First-principles data

Ag4Al3 (space group Immm, No. 71), +1% biaxial strain in the (001) plane / HSE06 / calculated band gap 0.00 eV
B3 MgTe, -1.2% uniaxial strain along [001] / LDA / volume 32.2 Å³/atom [measured: unstrained MgTe (P63mc): volume = 33.00 Å³/atom (diffraction)]
IrPd2Zn (space group I4/mmm, No. 139) / PBEsol (remark: without LO-TO splitting) / highest zone-center phonon 217 cm-1
RbLi2Bi (space group Fm-3m, No. 225) / TASK / electron effective mass 0.16 m_e
FeB-type MnB (space group Pnma, No. 62), +2% biaxial strain in the (100) plane, other dimensions held / r²SCAN (remark: without LO-TO splitting) / highest zone-center phonon 722 cm-1
HfRu2Si2 (space group I4/mmm, No. 139) / RPA@r²SCAN / formation energy -0.66 eV/atom
HgMoF6 (space group R-3m, No. 166) / r²SCAN / lowest optical phonon at the zone centre (negative if imaginary) 27.24 cm⁻¹
InAlCl6 (space group C2), -0.5% biaxial strain in the (001) plane / HSE06+D3 / calculated smallest direct gap 5.449 eV / energy relative to the unstrained cell 0.408 meV/atom / mean in-plane stress, positive in tension -0.387 GPa